{"compound": "cadmium diarsenide", "space_group": "Pna21, no. 33", "method": "HSE06", "calculated direct band gap [eV]": 1.625}
{"compound": "SrTaNO2", "space_group": "Ima2", "system": "-4.5% biaxial strain in the (001) plane", "method": "CAM-B3LYP", "calculated direct band gap [eV]": 4.559, "observed": "unstrained SrTaNO2 (tetragonal perovskite, I4/mcm): band gap = 2.1 eV (powder, diffuse reflectance)"}
{"compound": "In4GaPAs4", "space_group": "Imm2, no. 44", "method": "PBE0", "calculated direct band gap [eV]": 1.108}
{"compound": "Mo3S2Se4", "space_group": "P3m1, no. 156", "method": "HSE06+D3(BJ)", "calculated direct band gap [eV]": 1.080}
{"compound": "C15H7Cl2N4O2", "space_group": "P21/c, no. 14", "method": "OFR2", "calculated direct band gap [eV]": 0.326}
{"compound": "Rb2I3BrF2", "space_group": "I4mm, no. 107", "method": "r2SCAN+D3(BJ)", "calculated direct band gap [eV]": 1.507}
{"compound": "zinc(II) selenide", "space_group": "P42/mnm, no. 136", "system": "(100)-plane biaxial strain: +0.75%", "method": "HSE06", "calculated direct band gap [eV]": 2.398, "reciprocal of the direction-averaged inverse hole effective mass [m_0]": 0.412, "strain energy per atom [meV per atom]": 0.719, "mean biaxial stress (tension positive) [GPa]": 0.679, "observed": "unstrained ZnSe (F-43m): band gap = 2.58 eV (298 K), hole mass = 0.6 m_e (density-of-states)"}
{"compound": "CdPb3Zn4Se8", "space_group": "P3m1, no. 156", "method": "HSE06", "calculated direct band gap [eV]": 1.258}
{"compound": "Hf2Zr2Se7Te", "space_group": "Pm, no. 6", "method": "r2SCAN+D3(BJ)", "remark": "doubtful: the gap is so narrow that the bands may be crossed or inverted", "calculated direct band gap [eV]": 0.161}
{"compound": "In4AlP5", "space_group": "I-4m2", "method": "N12-SX", "calculated direct band gap [eV]": 2.011, "observed": "Al0.2In0.8P (P63mc): band gap = 1.8 eV (nanostructure, 300 K, broad cathodoluminescence peak assigned to the shell)"}
{"compound": "RhSeBr", "space_group": "P3m1, no. 156", "system": "keeping the RhTeBr lattice", "method": "DD-RSH-CAM", "calculated direct band gap [eV]": 2.315}
{"compound": "potassium hexafluorostannate(IV)", "space_group": "Fm-3m, no. 225", "system": "keeping the Tl2SnF6 lattice", "method": "PBEsol", "calculated direct band gap [eV]": 5.541}
{"compound": "SrZrP2O8", "space_group": "P-3m1, no. 164", "method": "LAK", "calculated direct band gap [eV]": 4.393}
{"compound": "Sn2Pb3S2Se3", "space_group": "R3m, no. 160", "method": "HSE06", "calculated direct band gap [eV]": 0.350}
{"compound": "Lu2ScAlO6", "space_group": "C2/m", "system": "-1.5% uniaxial strain along [010]", "method": "DD-r2SCANH", "calculated direct band gap [eV]": 6.589}
{"compound": "ordered PbS0.2Se0.8", "space_group": "C2/m, no. 12", "system": "+2% (001) biaxial strain, out-of-plane dimension fixed", "method": "HSE06", "calculated direct band gap [eV]": 0.944, "strain energy per atom [meV per atom]": 8.726, "mean biaxial stress (tension positive) [GPa]": 2.318}
{"compound": "In4Ga2Te3Se3", "space_group": "P3m1, no. 156", "system": "(0001)-plane biaxial strain: -2.4%", "method": "rev-vdW-DF2", "calculated direct band gap [eV]": 0.470}
{"compound": "aluminium selenide", "space_group": "Pna21, no. 33", "method": "TPSSh", "calculated direct band gap [eV]": 1.865, "observed": "Al2Se3 (defect wurtzite, P63mc): band gap = 3.1 eV (300 K)"}
{"compound": "CdHg3Te4", "space_group": "I-42m", "system": "+2% biaxial strain in the (100) plane", "method": "HISS+SOC", "calculated direct band gap [eV]": 0.242, "strain energy per atom [meV per atom]": 4.673, "mean biaxial stress (tension positive) [GPa]": 0.999}
{"compound": "C6F15P", "space_group": "R-3, no. 148", "system": "P = 3 GPa", "method": "optB86b-vdW", "calculated direct band gap [eV]": 4.766}
{"compound": "SiO2", "space_group": "Cc", "system": "+1.5% biaxial strain in the (001) plane, other dimensions held", "method": "HSE06", "calculated direct band gap [eV]": 7.334, "observed": "unstrained SiO2 (P42/mnm): optical gap = 8.75 eV (single crystal, 290 K, optical absorption threshold)"}
{"compound": "Ga3Al4P6As", "space_group": "R3m", "method": "ωB97X", "remark": "doubtful: the result may have an error that comes from the set-up or the analysis", "calculated direct band gap [eV]": 11.01}
{"compound": "C26H10N4", "space_group": "P-1, no. 2", "method": "r2SCAN50", "remark": "doubtful: the k-mesh, or the interpolation on it, may be too coarse", "calculated direct band gap [eV]": 2.632}
{"compound": "ordered Cd0.5Zn0.5Te", "space_group": "P3m1, no. 156", "method": "HSE06@PBE", "calculated direct band gap [eV]": 1.448}
{"compound": "BN", "space_group": "P-6m2", "system": "+1% uniaxial strain along [1-100]", "method": "DD-r2SCANH", "calculated direct band gap [eV]": 6.854, "observed": "BN (hexagonal layered, P63/mmc): smallest direct gap = 6.36 eV (film, 300 K, photocurrent excitation spectroscopy)"}
{"compound": "BeCdZnSe3", "space_group": "Imm2", "system": "-3.6% uniaxial strain along [010], other dimensions held", "method": "LDA", "calculated direct band gap [eV]": 1.323}
{"compound": "BaO6Br2", "space_group": "C2/c, no. 15", "method": "HSE06", "calculated direct band gap [eV]": 6.204, "G_VRH [GPa]": 12.90, "E_VRH [GPa]": 32.38, "Hill-averaged Poisson ratio": 0.255, "polycrystalline longitudinal sound velocity [km/s]": 3.192, "v_t (polycrystal) [km/s]": 1.830}
{"compound": "CaIn2CdCl6", "space_group": "R3", "method": "HSE06", "calculated direct band gap [eV]": 4.492, "reciprocal of the direction-averaged inverse hole effective mass [m_0]": 2.586}
{"compound": "BeCuGaS3", "space_group": "Cc, no. 9", "system": "keeping the BeCuGaSe3 lattice", "method": "DD-r2SCANH", "calculated direct band gap [eV]": 2.100}
{"compound": "PbTi3O7", "space_group": "P21/m, no. 11", "system": "-3% axial strain in the [100] direction", "method": "HSEsol", "calculated direct band gap [eV]": 3.577}
{"compound": "YSc2AlN4", "space_group": "C2/m, no. 12", "system": "(010)-plane biaxial strain: -1%", "method": "SCAN", "calculated direct band gap [eV]": 1.608}
{"compound": "NaNbTe2", "space_group": "P-6m2, no. 187", "method": "HSE06", "calculated direct band gap [eV]": 1.213, "reciprocal of the direction-averaged inverse hole effective mass [m_0]": 0.442}